Computed values

crystal  space group  case  functional  remark  result  experiment
LiAg2Ge  Fm-3m  -  r2SCAN-L  -  volume 16.5 Å³/atom  volume 15.82 Å³/atom (diffraction)
ordered CaZnSi0.5Ge0.5  C2/m  -  DFT (r2SCAN)  -  mean distance from Si to its 3 nearest neighbours 2.417 Å; mean distance from Ge to its 3 nearest neighbours 2.460 Å  -
calcium palladium oxide (Ca2PdO4)  Cmmm  -  WC  doubtful  hole mass (harmonic mean over directions) 1.565 m_e  -
VCuPd2  P4/mmm  -  hybrid DFT (HSE06)  -  calculated band gap 0.00 eV  -
Zr-V-Ga compound Zr2VGa3  R-3m  -  PET-OMat-S (machine-learned potential)  -  volume 17.3 Å³/atom  -
ordered Mg0.5Cd0.5O  Pmmn  -  DFT (PBEsol)  -  bulk modulus 149 GPa  -
magnesium sulfide (MgS)  P42/mnm  -  r2SCAN+D3(BJ)  -  volume 23.3 Å³/atom  MgS (Fm-3m): volume 17.61 Å³/atom (diffraction)
MgTiRhTl  F-43m  -  mTASK  -  calculated smallest direct gap 1.375 eV  -
beta-Cu3Ti  -  -2% uniaxial strain along [010]  PET-OMAD-S (machine-learned potential)  -  energy relative to the unstrained cell 1.893 meV/atom; uniaxial stress, positive in tension -2.338 GPa  -
indium bismuth oxide (InBiO2)  R-3m  -  DFT (LDA)  -  density of states within about 0.2 eV of the Fermi level 0.148 states/eV per atom  -
BC2Zr6  P-31m  -  r2SCAN+SOC  -  density of states within about 0.2 eV of the Fermi level 0.649 states/eV per atom  -
ordered YSn0.75Ge0.25  Cm  -  DFT (r2SCAN)  -  density 6.172 g/cm³; mean distance to the nearest neighbour 2.988 Å; lattice constant a 8.921 Å; lattice constant b 8.405 Å; lattice constant c 6.059 Å; β of the conventional cell 111.7 °  -